crystal; symmetry; case; functional; remark; result; experimental value
Al2Si2O7; C2/m, monoclinic; -; r2SCAN with HSE06 band edges; "only lower bounds; The perfect crystal gains by a distortion that a defect or a carrier set off in another calculation, so it is probably unstable at 0 K, and these numbers are for the undistorted form"; n-type doping limit below the CBM 2.09 eV; -
4H-SiC; -; silicon monovacancy paired with fluorine on the carbon site; hybrid DFT (HSE06); shallow levels aren't counted; "highest charge state in which the defect is stable 2 e; lowest stable charge state q_min -3 e"; -
Sn2SiS4; P2_1/c, monoclinic; (1 1 0)-oriented surface, outermost layer Sn, subsurface S, from the bulk band edges; hybrid DFT (HSE06); -; electron affinity χ 3.15 eV; -
Sr2GaSbO6; I4/m; Sr vacancy; r2SCAN with HSE06 band edges; -; "no-phonon line energy for electron trapping by the defect in charge state -1 2.20 eV; relaxation energy E_rel (electron capture, initial charge -1) 1.04 eV; average phonon energy ⟨ħω⟩ for electron trapping at a defect of charge -1 54 meV; S (Huang–Rhys, lower bound) for e⁻ capture at q = -1 19.2; classical electron capture barrier ΔEb (initial charge -1) 0.32 eV; luminescence peak if a centre of charge -1 captures an electron radiatively 1.16 eV"; -
SrCa8As6; R-3, rhombohedral; lanthanum on the strontium site; r2SCAN+rVV10 with HSE06 band edges; further charges may be stable; "unpaired-electron count n_unp at a net charge of +1 0.00; unpaired-electron count n_unp at a net charge of 0 1"; -
BeSiAsP; I2_12_12_1, orthorhombic; (0 1 1)-oriented surface, outermost layer a half-occupied layer of As, subsurface Be, from the bulk band edges; DFT (r2SCAN); -; ionization energy 4.99 eV; -
L10 FePt; P4/mmm, tetragonal; (1 0 0)-oriented surface, outermost layer a half-occupied layer of Fe, subsurface Pt; DFT (r2SCAN); -; "sphere-integrated magnetisation of the outermost iron atoms 3.28 μB; sphere-integrated magnetisation of the outermost platinum atoms 0.43 μB"; -
Na2ZnCl4; Pnma, orthorhombic; (1 1 0)-oriented surface, outermost layer 2 Cl, subsurface ZnCl, from the bulk band edges; hybrid DFT (HSE06); -; electron affinity χ 2.83 eV; -
Zn2Si2AsP3; C2, monoclinic; oxygen on the phosphorus site, Wyck. 4c, x/a = 0.25, y/b = 0.76, z/c = 0.27; r2SCAN with HSE06 band edges; -; "zero-phonon line for hole capture in charge state -1 1.25 eV; dFC (hole capture, initial charge state -1) 0.66 eV; mean phonon energy of the q → q + 1 hole-capture transition with q = -1 20 meV; Huang–Rhys factor (lower bound) for hole capture in the -1 charge state 32.6; classical nonradiative hole-trapping barrier (defect charge -1 before capture) 0.13 eV; peak emission energy Eem for hole capture at charge -1 (if radiative) 0.59 eV"; -
Cu2InBSe4; I-4, tetragonal; antisite indium on the copper sublattice, 2c site at fractional coordinates (0, 0.5, 0.25), growth optimized for forming this defect; r2SCAN with HSE06 band edges; -; E_form (EF at midgap) 2.21 eV; -
C9H10N4S2; P-1, triclinic; nitrogen monovacancy, site multiplicity 2, Wyckoff letter i, coordinates 0.39, 0.29, 0.87; r2SCAN+rVV10 with HSE06 band edges; -; "unpaired-electron count n_unp at a net charge of +1 0.00; unpaired-electron count n_unp at a net charge of 0 1; unpaired-electron count n_unp at a net charge of -1 0.00"; -
AgCuAl2Se4; I-42m, tetragonal; (1 0 2)-oriented surface, outermost layer Se, subsurface AgCuAl2Se2, from the bulk band edges; hybrid DFT (HSE06); -; electron affinity χ 4.13 eV; -
CdInAsS; R3m, rhombohedral; (11-20)-oriented surface, outermost layer CdInAsS, subsurface CdInAsS, from the bulk band edges; r2SCAN+rVV10; -; electron affinity χ 4.76 eV; -
SrSe2F10; C2/c, monoclinic; (4 0 -1)-oriented surface, outermost layer a half-occupied layer of F, subsurface SeF, F, F, a half-occupied layer of F, Sr, 2 F, F, F, SeF, SeF, F, F, 2 F and Sr, from the bulk band edges; r2SCAN+rVV10; -; electron affinity χ 3.05 eV; -
MgAl2TiO6; R3, rhombohedral; -; r2SCAN with HSE06 band edges; -; "p-type doping limit above the VBM 2.40 eV; n-type doping limit below the CBM 1.05 eV"; -
parawollastonite (CaSiO3); -; -; DFT (r2SCAN); -; formation energy per atom -3.28 eV/atom; CaSiO3 (P-1): formation enthalpy -1635 kJ/mol, or -3.389 eV/atom (298 K, Kubaschewski's thermochemical tables)
Rb2MnS2; Ibam; neutral Rb vacancy, Rb-rich; r2SCAN+rVV10; -; E_f (unrelaxed) 3.12 eV; -
Rb2CuTaSe4; Fddd; Co on Ta's site; hybrid DFT (HSE06); -; "ε(1+/0) − Ev 0.02 eV; Ec − ε(1+/0) 2.88 eV; ε(0/1−) − Ev 0.81 eV; Ec − ε(0/1−) 2.10 eV; ε(1−/2−) − Ev 1.99 eV; Ec − ε(1−/2−) 0.91 eV"; -
Ca2FeO3Cl; P4/nmm, tetragonal; (1 0 2)-oriented surface, outermost layer a half-occupied layer of Cl, subsurface O, Fe, Ca, O, O, Cl, Ca, Ca, a half-occupied layer of Cl and O, from the bulk band edges; r2SCAN+U; -; electron affinity χ 3.14 eV; -
La3TiSb5; P6_3/mcm, hexagonal; neutral antimony monovacancy, Wyckoff position 4d (1/3, 2/3, 0), Sb-rich conditions; r2SCAN+rVV10; -; "E_f (unrelaxed) 2.06 eV; variation of the total magnetic moment 0.0 μB"; -
Nb2O3; R-3, rhombohedral; (10-11)-oriented surface, outermost layer O, subsurface O and 2 Nb, from the bulk band edges; DFT (r2SCAN); -; ionization energy 3.93 eV; -
MgFeAlO4; P4_122, tetragonal; (1 1 0)-oriented surface, outermost layer a half-occupied layer of Mg, subsurface FeAlO3; r2SCAN+U; -; shift of the outer Mg atoms toward the vacuum, relative to the slab midplane -0.79 Å; -
BiInO3; Pna21; Cl on O's site, site 4a at 0.17 0.16 0.23; r2SCAN with HSE06 band edges; -; "zero-phonon line for hole capture in charge state 0 3.23 eV; dFC (hole capture, initial charge state 0) 1.34 eV; mean phonon energy of the q → q + 1 hole-capture transition with q = 0 35 meV; Huang–Rhys factor (lower bound) for hole capture in the 0 charge state 37.9; classical nonradiative hole-trapping barrier (defect charge 0 before capture) 0.67 eV; peak emission energy Eem for hole capture at charge 0 (if radiative) 1.90 eV"; -
VO2(B); -; (0 1 0)-oriented surface, outermost layer VO2, subsurface VO2; DFT (r2SCAN); -; work function φ 4.97 eV; VO2 (P21/c): work function 4.81 eV
Ag2Al2TeSe3; C2, monoclinic; (1 1 0)-oriented surface, outermost layer Te, subsurface Al and, on the other side, outermost layer Ag, subsurface Se; r2SCAN+rVV10; -; "surface energy γ̄ (mean of top and bottom surfaces) 0.51 J m-2; half the trace of the mean surface stress tensor (tensile positive) 0.2 N/m"; -
Ca3MnCl8; R-3m, rhombohedral; -; r2SCAN+U+rVV10; -; "vertical distance between the top and bottom atoms of a layer 2.89 Å; strain ε of the layer when freed from the bulk -0.6 %; repeat distance per layer in the bulk 5.71 Å; minimum interatomic separation between neighbouring layers 3.64 Å"; -
Fe5B2P; I4/mcm; (110) surface, ending in 2 Fe over Fe2P2; DFT (r2SCAN); -; work function φ 4.39 eV; -
Rb2Co3S4; Ibam, orthorhombic; (1 0 1)-oriented surface, outermost layer S, subsurface S; DFT (r2SCAN); -; "occupied surface-state level above the bulk VBM 0.20 eV; tensile surface stress τ averaged over in-plane directions 0.3 N/m"; -
V3PN; Cmcm; -; DFT (r2SCAN); -; formation energy per atom -1.05 eV/atom; -
Sm2CoScO6; P2_1/c, monoclinic; hydrogen at an interstitial site, in the growth environment that most promotes this defect; r2SCAN with HSE06 band edges; -; E_form (EF at midgap) 1.14 eV; -
Sr5As2OS; P4/mmm, tetragonal; (1 0 1)-oriented surface, outermost layer a half-occupied layer of Sr2O, subsurface Sr, from the bulk band edges; hybrid DFT (HSE06); -; electron affinity χ 0.66 eV; -
As3SeI7; Cm, monoclinic; -; r2SCAN+rVV10; -; "E_above_hull 20 meV/atom; cohesion energy 2.18 eV/atom; ρ 5.16 g/cm³; DFT+SOC formation energy -0.168 eV/atom"; -